Calculated properties

compound; symmetry; system; lab value; theory; remark; result
tetragonal SrTiO3; -; -; electron mass 1.5 m_e (single crystal, quantum oscillations); GGA-PBEsol; -; average electron effective mass 0.58 m_0
cubic Cd1 Zr3; Pm-3m; -; -; GGA-PBEsol; -; DOS near EF (about ±0.2 eV) 0.906 states/eV per atom
triclinic Al3 Ga2 In1 N6; P1; neutral V(Ga) defect (site 2 of 2), supercell size: 36 atoms; -; LDA; -; "net spin magnetization integrated over the cell 3 μ_B; largest atomic spin magnetic moment 0.650 μ_B"
NiSn; Pnma; (110) surface, 9.6 Å film; -; SevenNet-l3i5 (machine-learned potential); -; surface energy σ 1.00 J m⁻²
trigonal ordered GaP0.5As0.5; P3m1; (11-20) face, film thickness 7.9 Å; -; r²SCAN; -; E_vac − E_CBM 3.78 eV
rock-salt NaCl; Fm-3m; (001) surface, 14.0 Å film; NaCl (Fm-3m): electron affinity 0.5 eV; GGA-PBE; -; E_vac − E_CBM 1.60 eV
hexagonal N1 V1; P63/mmc; (10-10) face, film thickness 9.5 Å; N1 V1 (Fm-3m): work function 3.56 eV; GGA-PBE; -; E_vac − EF 4.23 eV
MnFe3F8; Cmmm; neutral F vacancy (site 1 of 3), 24-atom cell; -; GGA-PBEsol; "not the ground state; doubtful: the k-mesh, or the interpolation on it, may be too coarse"; net spin magnetization integrated over the cell 33.07 μ_B
trigonal ordered SnS1.25Se0.75; P3m1; freestanding sheet, thickness 1 layer; -; HSE06@PBE; doubtful; E_vac − E_CBM 4.93 eV
half-Heusler YNiSb; -; neutral V(Sb) defect, 24-atom host supercell, chemical potentials taken from the elemental phases; -; r²SCAN; -; defect formation enthalpy ΔHf 4.62 eV
trigonal Au1 Cu1 Ge2; P-3m1; (10-10) face, film thickness 3.4 Å; -; GGA-PBE; -; E_vac − EF 4.52 eV
cubic Yb; Fm-3m; -; a = 5.48 Å (ccp, 298 K); GGA-PBEsol; -; length of lattice vector a 5.280 Å
tetragonal As2 Ga3 N1; I-4m2; (1 0 0) face, film thickness 7.6 Å; -; GGA-PBE; -; surface energy σ 0.43 J m⁻²
Mo3SeS5; Cm; -; -; PBE+D3(BJ); -; "mean interatomic distance between selenium and its 3 nearest neighbouring atoms 2.527 Å; mean interatomic distance between sulfur and its 3 nearest neighbouring atoms 2.399 Å"
hexagonal C2 In1 Sb1 Ti4; P-6m2; (11-20) face, film thickness 8.0 Å; -; PET-MAD-S 1.6 (machine-learned potential); -; surface energy σ 2.08 J m⁻²
CdHgTe2; P3m1; neutral Cd vacancy, 36-atom cell, from the pure elements; -; MACE-MPA-0 (machine-learned potential); -; defect formation enthalpy ΔHf 1.37 eV